Simulation summary

Formula	Symmetry	lab value	Method	Remark	Result
rock-salt KBr	Fm-3m	a = 6.6 Å (NaCl type, 298 K)	AM05	-	lattice constant a 6.666 Å
HgIn₂Te₄	I4̄2m	HgIn2Te4 (I-4): volume 33.81 Å³/atom (diffraction)	PBE0	-	volume 35.8 Å³ per atom
EuAuSb	P63/mmc	-	r2SCAN+rVV10, corrected for spin-orbit coupling	-	formation energy -0.99 eV per atom
langbeinite-type Tl₂Cd₂(SO₄)₃	-	a = 10.374 Å (diffraction)	DFT (r2SCAN)	-	lattice constant a 10.397 Å
ZrSe₃	P2₁/m	-	RPBE	of the electrons alone, at long wavelengths	refractive index 2.72; birefringence 1.22
rhombohedral PrAlO₃	-	-	revPBE+D3	-	formation energy -3.24 eV per atom
LuCoC₂	Amm2	a = 3.423, b = 4.489, c = 5.992 Å (orthorhombic CeNiC2-type, 298 K, Amm2 setting, single crystal XRD, on the paper's own axes)	AM05	-	lattice constant a 3.400 Å; lattice constant b 4.443 Å; lattice constant c 5.856 Å
cementite (Fe3C)	Pnma	a = 5.084, b = 6.757, c = 4.518 Å (320 K, diffraction, on the paper's own axes)	MS2	-	lattice constant a 5.135 Å; lattice constant b 6.502 Å; lattice constant c 4.463 Å
KSb	P2₁/c	volume 37.95 Å³/atom (diffraction)	hybrid DFT (HSE06)	-	volume 38.8 Å³ per atom
gamma′-Ni₃Al	Pm3̄m	a = 3.56 Å (L12, no ternary addition)	RPBE	-	lattice constant a 3.598 Å
cubic Laves phase CePt₂	-	-	DFT (PBEsol)	-	spin moment of Ce 0.58 μB
BaFe₂Se₃	Pnma	ordered moment 2.8 μB (orthorhombic Pnma, powder, for Fe, neutron scattering)	vdW-DF-cx	-	spin moment of Fe 2.22 μB